{"compound": "monoclinic HgCd16Zn7Se16S8", "space_group": "Pm", "method": "HSEsol", "net spin moment [μB per atom]": 0.00}
{"compound": "orthorhombic YMgCo2Ni2", "space_group": "Imm2", "method": "r2SCAN+rVV10", "volumetric mass density [g/cm³]": 6.81, "energy relative to the most stable decomposition products [meV per atom]": 32, "cohesion energy [eV per atom]": 4.50, "total DOS at the Fermi energy [per eV per atom]": 0.42}
{"compound": "TaPd6Cd", "space_group": "P4/mmm", "system": "(112) surface", "method": "r2SCAN meta-GGA", "work function [eV]": 4.79}
{"compound": "cubic CaY2O4", "space_group": "Fd-3m", "system": "oxygen vacancy (V_O)", "method": "r2SCAN, against HSE06's band edges", "oxygen vacancy donor level below the conduction band minimum [eV]": 1.66, "depth of the defect's deepest level from the nearer band edge [eV]": 2.82}
{"compound": "monoclinic Ra3LaO4", "space_group": "C2/m", "method": "r2SCAN meta-GGA", "modulus of rigidity [GPa]": 38, "modulus of elasticity in tension [GPa]": 97}
{"compound": "BiSe2", "space_group": "C2/m", "method": "HSE06 hybrid DFT", "calculated band gap [eV]": 1.27}
{"compound": "Hf3Ti2Ge3", "space_group": "P63/mcm", "system": "(10-10) surface, slab: large", "method": "r2SCAN meta-GGA", "DFT-r2SCAN adsorption energy of atomic fluorine [eV]": -2.611}
{"compound": "Mg3WO6", "space_group": "P21/c", "method": "DD-RSH-CAM with spin-orbit coupling", "calculated band gap [eV]": 5.91}
{"compound": "pyrochlore La2Ti2O7", "space_group": "Fd-3m", "method": "r2SCAN meta-GGA", "net spin moment [μB per atom]": 0.00}
{"compound": "PdCu5Ga2", "space_group": "P-4m2", "system": "(112) surface", "method": "r2SCAN meta-GGA", "work function [eV]": 4.83}
{"compound": "orthorhombic Mg2Al2O5", "space_group": "Ima2", "method": "r2SCAN meta-GGA", "volumetric mass density [g/cm³]": 3.48, "energy relative to the most stable decomposition products [meV per atom]": 141, "cohesion energy [eV per atom]": 5.81}
{"compound": "monoclinic Mg7HgCd16S24", "space_group": "Pm", "method": "r2SCANh", "ΔH_f [eV per atom]": -1.06}
{"compound": "monoclinic Sr4Al2O6(O2)", "space_group": "P21/c", "method": "r2SCAN meta-GGA", "ΔH_f [eV per atom]": -2.87}
{"compound": "orthorhombic TiSnO4", "space_group": "P21212", "method": "HSE06 hybrid DFT", "net spin moment [μB per atom]": 0.00}
{"compound": "double perovskite Sr2CuTeO6", "method": "r2SCAN+rVV10", "conduction-band effective mass [m_0]": 2.03}
{"compound": "ZrW2O8", "space_group": "P-3m1", "system": "(0001) surface", "method": "r2SCAN+rVV10", "surface formation energy [J m-2]": 0.29}
{"compound": "trigonal Al2WO6", "space_group": "P-31m", "system": "neutral aluminum vacancy (V_Al)", "method": "r2SCAN+U", "remark": "unsure", "vacancy-induced change in total magnetic moment [μB]": 0.00}
{"compound": "orthorhombic Li2SrMg10", "space_group": "Fmmm", "system": "(113) face", "method": "r2SCAN meta-GGA", "work function [eV]": 3.33}
{"compound": "trigonal Mg17CdZn18Se18S18", "space_group": "P3m1", "method": "r2SCANh", "calculated band gap [eV]": 3.15}
{"compound": "trigonal CdSb2O6", "space_group": "P-31m", "method": "r2SCAN, quasi-harmonic to first order", "mode-averaged Grüneisen parameter at 300 K calculated with the r²SCAN functional": 1.02, "r2SCAN thermal pressure coefficient at 300 K [MPa/K]": 2.42}
{"compound": "C14 Laves phase UNi2", "method": "r2SCAN meta-GGA", "remark": "the magnetic order is undecided", "net spin moment [μB per atom]": 0.00, "experiment": "saturation moment per atom = 0.0433 μB (hexagonal Laves)"}
{"compound": "Ba3SnO5", "space_group": "I4/mcm", "method": "HSE06 hybrid DFT", "average volume per atom [Å³/atom]": 18.5}
{"compound": "orthorhombic TiCuSi", "space_group": "Pnma", "system": "(210) face", "method": "r2SCAN meta-GGA", "r2SCAN molecular adsorption energy of NH3 [eV]": -1.31}
{"compound": "CaTi2SnO6", "space_group": "Amm2", "system": "neutral Ti vacancy, Ti-rich", "method": "r2SCAN meta-GGA", "formation energy E_f [eV]": 10.25}
{"compound": "orthorhombic MnFeB", "space_group": "Ima2", "method": "r2SCAN meta-GGA", "net spin moment [μB per atom]": 1.61}
{"compound": "monoclinic Hf4Cd2O", "space_group": "C2/m", "method": "r2SCAN meta-GGA", "volumetric mass density [g/cm³]": 12.12, "energy relative to the most stable decomposition products [meV per atom]": 127, "cohesion energy [eV per atom]": 5.11, "total DOS at the Fermi energy [per eV per atom]": 0.68}
{"compound": "Ba15Ti24SnO64", "space_group": "Cm", "method": "r2SCAN meta-GGA", "volumetric mass density [g/cm³]": 4.81, "energy relative to the most stable decomposition products [meV per atom]": 74, "cohesion energy [eV per atom]": 6.43}
{"compound": "CeCu3Mn4O12", "space_group": "Im-3", "method": "r2SCAN meta-GGA", "ΔH_f [eV per atom]": -1.93}
{"compound": "K3NaSn3Se8", "space_group": "P4/nbm", "system": "neutral Se vacancy, Se-rich", "method": "r2SCAN+rVV10", "formation energy E_f [eV]": 1.41}
{"compound": "orthorhombic Sr2CuO3", "space_group": "Immm", "method": "r2SCAN+rVV10", "average volume per atom [Å³/atom]": 14.3, "experiment": "volume = 14.54 Å³/atom (diffraction)"}
{"compound": "Ru4Rh3", "space_group": "P-3m1", "system": "(0001) surface, sites: 1", "method": "RPA, on RPBE's structures", "H adsorption energy (RPA) [eV]": -0.53}
{"compound": "trigonal BaCu2SnS4", "space_group": "P3121", "method": "r2SCAN meta-GGA", "energy of the next band above the CBM at the same k-point, relative to the CBM [eV]": 0.94, "minimum VB1–VB2 splitting over states near the VBM [eV]": 0.00, "m_h* along the lightest direction [m_0]": 0.90, "effective hole mass m_h* along the direction of largest mass [m_0]": 3.40, "absolute VBM offset between spin channels [eV]": 0.00, "vertical energy spacing from the valence band edge to the next band below [eV]": 0.04}